Calculated properties

PBE+D4 run on CuZnO2 (P3m1), at 12 GPa finished: theoretical E_g = 0.00 eV
HSE06@PBE run on lithium nitrate (R-3c) finished: theoretical E_g = 5.23 eV
DFT-PBEsol run on chalcopyrite CuTlSe2, -2.25% biaxial strain in the (110) plane finished: theoretical E_g = 0.00 eV
rSCAN run on Ba2SrTi3O9 (P4mm) finished: theoretical E_g = 2.18 eV
PBE0@PBE run on In3AlP4 (P-43m), -1.2% biaxial strain in the (001) plane finished: theoretical E_g = 2.58 eV; vs measured: In3AlP4 (alloy, P63mc): band gap 2.05 eV (nanostructure, 300 K, cathodoluminescence)
DFT-r2SCAN run on RuCoTiSi6 (Imm2) finished: theoretical E_g = 0.00 eV
LAK run on LaYAl2O6 (R32), -1.2% biaxial strain in the (0001) plane finished: theoretical E_g = 5.31 eV
DFT-r2SCAN run on LiZn2O3 (C2/c), -0.8% uniaxial strain along [010] finished: theoretical E_g = 0.00 eV
HSE06@PBE run on molybdenum diselenide, isolated sheet, on the lattice of MoS2 finished: theoretical E_g = 1.83 eV
HSE06@PBE run on ferroelectric orthorhombic zirconium dioxide, -1.5% uniaxial strain along [010] finished: theoretical E_g = 5.84 eV; vs measured: unstrained ZrO2 (phase not stated): band gap 5.8 eV (indirect)
PBE0@PBE run on GaAl2N3 (P3m1), +0.5% biaxial strain in the (0001) plane finished: theoretical E_g = 4.94 eV; vs measured: GaAl2N3 (alloy, P63mc): band gap 4.87 eV (film, optical transmittance and reflectance)
DFT-r2SCAN run on Nb4CN3 (P3m1), -1.5% biaxial strain in the (0001) plane finished: theoretical E_g = 0.00 eV